Simulation summary

Task: estimate the DFT-PBEsol result for Zn$_{2}$CdMgSe$_{4}$ (Pmm2).
Answer: volume 24.6 Å³ per atom

Task: estimate the DFT-HSE06 result for Ag$_{3}$Ti (P6$_{3}$/mmc) (remark: doubtful).
Answer: volume 17.7 Å³ per atom

Task: estimate the r²SCAN+D3(BJ)-ATM result for Al$_{4}$InSb$_{5}$ (I$\bar{4}$m2).
Answer: volume 30.2 Å³ per atom

Task: estimate the r²SCAN+SOC result for ZrHf$_{2}$C$_{3}$ (I4/mmm).
Answer: volume 12.7 Å³ per atom

Task: estimate the DFT-PBEsol result for In2Ga3Al2Sb7 (R3m).
Answer: volume 30.4 Å³ per atom

Q: What does r²SCAN+D3(BJ) give for InS (R3m)?
A: The volume is 26.4 Å³ per atom.
Experiment gives InS (Pnnm) a volume of 23.29 Å³/atom (diffraction).

Q: What does DFT-PBEsol give for Sn$_{5}$Ge$_{4}$Si$_{3}$ (P3m1)?
A: The volume is 26.6 Å³ per atom.

Q: What does DFT-r2SCAN give for V10CoNi (C2/m)?
A: The volume is 12.6 Å³ per atom.

Task: estimate the DFT-r2SCAN result for Ga$_{6}$N$_{4}$PAs (P3m1).
Answer: volume 14.3 Å³ per atom

Q: What does MACE-MPA-0 (machine-learned potential) give for CuLaSe$_{2}$ (Pmma)?
A: The volume is 27.9 Å³ per atom.
In experiments on CuLaSe2 (P21/c), the volume is 23.06 Å³/atom (diffraction).

Task: estimate the DFT-PBEsol result for delafossite GaCuO$_{2}$.
Answer: volume 10.9 Å³ per atom
As measured, GaCuO2 (R-3m) has a volume of 11.32 Å³/atom (diffraction).

Q: What does DFT-PBEsol give for VCu$_{3}$SSe$_{3}$ (R3m)?
A: The volume is 20.3 Å³ per atom.

Q: What does DFT-r2SCAN give for ZrAuAl (P63/mmc)?
A: The volume is 18.4 Å³ per atom.

Q: What does r²SCAN-L give for KGeSb (P63mc)?
A: The volume is 31.9 Å³ per atom.

Q: What does r²SCAN+rVV10 give for Mg2Zn2SnGeO8 (C2/m)?
A: The volume is 10.8 Å³ per atom.

Task: estimate the DFT-PBEsol result for Al$_{3}$PtRhRu (Amm2) (+1.5% biaxial strain parallel to (001)).
Answer: volume 13.7 Å³ per atom

Q: What does PET-OMAD-S+D3(BJ) (machine-learned potential) give for TiZrS$_{6}$ (Pm)?
A: The volume is 17.9 Å³ per atom.

Q: What does DFT-HSE06 give for BiScO$_{3}$ (Cc) (-1.5% biaxial strain parallel to (001))?
A: The volume is 13.5 Å³ per atom.
Experimentally, unstrained BiScO3 (C2) has a volume of 13.73 Å³/atom (diffraction).

Q: What does BEEF-vdW give for TiAs$_{2}$S$_{6}$ (R3)?
A: The volume is 26.5 Å³ per atom.

Task: estimate the MS0 result for Al$_{4}$PtIr (C2/m).
Answer: volume 14.2 Å³ per atom

Q: What does DFT-r2SCAN give for C49 TiSi2 (Cmcm) (+3% uniaxial strain along [001])?
A: The volume is 14.4 Å³ per atom.
In experiments on unstrained TiSi2 (Fddd), the volume is 14.14 Å³/atom (diffraction).

Q: What does DFT-HSE06 give for InSc3Ag2 (P4/mmm)?
A: The volume is 21.0 Å³ per atom.

Task: estimate the DFT-r2SCAN result for CsLiSnF6 (P312).
Answer: volume 18.2 Å³ per atom

Q: What does DFT-HSE06 give for Ni$_{2}$VHfGe$_{4}$ (P4mm) (remark: doubtful)?
A: The volume is 15.0 Å³ per atom.

Q: What does DFT-PBEsol give for CaKI$_{2}$Br (P1) (+1% biaxial strain parallel to (001))?
A: The volume is 41.1 Å³ per atom.

Q: What does SCC-DFTB (tight binding) give for Si (Ia$\bar{3}$)?
A: The volume is 18.5 Å³ per atom.
Experimentally, it has a volume of 18.26 Å³/atom (diffraction).

Q: What does DFT-PBEsol give for In$_{3}$Zn$_{3}$Co$_{3}$Zr$_{2}$Hf (Imm2)?
A: The volume is 15.8 Å³ per atom.

Task: estimate the HSE06+D3(BJ) result for ordered Nb2CSe0.5S0.5Te (No. 8) (biaxially strained by +0.5% in the (100) plane).
Answer: volume 16.8 Å³ per atom

Q: What does vdW-DF2 give for Sn3Si5GeC3 (Cm) (-1.5% biaxial strain in the (001) plane)?
A: The volume is 19.3 Å³ per atom.

Task: estimate the MACE-MPA-0 (machine-learned potential) result for AlMo (P6$_{3}$/mmc).
Answer: volume 15.5 Å³ per atom

Q: What does PET-OMat-S (machine-learned potential) give for KAsF$_{6}$ (R$\bar{3}$)?
A: The volume is 15.3 Å³ per atom.
Experiment gives it a volume of 14.17 Å³/atom (291 K, diffraction).

Q: What does SevenNet-0 (machine-learned potential) give for MnNi3Ga2 (P-3m1) (+1.5% biaxial strain in the (0001) plane)?
A: The volume is 12.5 Å³ per atom.